Formula, Symmetry, Functional, Mean atomic volume [Å³/atom], measured
CuPt, "C2, monoclinic", r2SCAN, 14, -
Ni3Mo, "P6_3/mmc, hexagonal", vdW-DF3-opt1, 11, Ni3Mo (Pmmn): volume = 11.90 Å³/atom (diffraction)